Simulation summary

HfTiRuNi [P4mm] was studied in r2SCAN, where its density of states within about 0.2 eV of the Fermi level equals 0.772 states/eV per atom and its mean Fermi velocity equals 3.522 10⁵ m/s. Within LAK, orthorhombic BaSr3Ti4O12 [Amm2] is found to have a calculated band gap of 2.5 eV. Experimentally, Ba0.25Sr0.75TiO3 (alloy, Pm-3m) has a band gap of 3.4 eV (film, UV-vis spectrophotometry). tetragonal Cd2ZnSe2Te [I-4m2] was studied in SevenNet-0 (machine-learned potential), where its elastic constant C44 equals 17.89 GPa, its Poisson's ratio (Hill average) equals 0.357, its longitudinal speed of sound in a polycrystal equals 3.409 km/s, its transverse speed of sound in a polycrystal equals 1.608 km/s and its elastic Debye temperature equals 174.2 K. Within PET-OMat-S (machine-learned potential), tetragonal Al7AsSb6 [I-4m2] is found to have an elastic constant C44 of 37.48 GPa, a Poisson's ratio (Hill average) of 0.260, a Vickers hardness (empirical estimate) of 4.382 GPa, a longitudinal speed of sound in a polycrystal of 4.706 km/s, a transverse speed of sound in a polycrystal of 2.681 km/s and an elastic Debye temperature of 288.1 K. Within HSE06+D3(BJ), monoclinic RuO4 [C2/c] (biaxially strained by -3% in the (100) plane, cell otherwise fixed) is found to have an electron effective mass of 2.10 electron masses. Within HSE06, Cd4SSe3 [Pmm2] is found to have a transverse speed of sound in a polycrystal of 1.792 km/s and an elastic Debye temperature of 197.5 K. monoclinic CaCoRuGe2 [C2] was studied in SevenNet-0 (machine-learned potential), where its formation energy equals -0.5 eV per atom. Within HSE06, cubic Ba4Al6O12S [I-43m] is found to have a calculated band gap of 4.3 eV. Cu6Hf2ZrAs6 [P-31m] was studied in PBEsol, where its density of states within about 0.4 eV of the Fermi level equals 0.205 states/eV per atom. Within HSE06+D3, monoclinic C14H24Ge2 [C2/m] is found to have a volume of 10 Å³ per atom. Within PET-OMat-S (machine-learned potential), orthorhombic Cd4SSeTe2 [Pmm2] is found to have a volume of 32 Å³ per atom. Within r2SCAN, CdZnSeTe [Cc] is found to have a volume of 29 Å³ per atom.